Benchmark for NaMo2O2(PO4)(P2O7) (P-1)

Volume: calculated: r²SCAN+U 13.37 Å³/atom | lab: 12.98 Å³/atom (diffraction)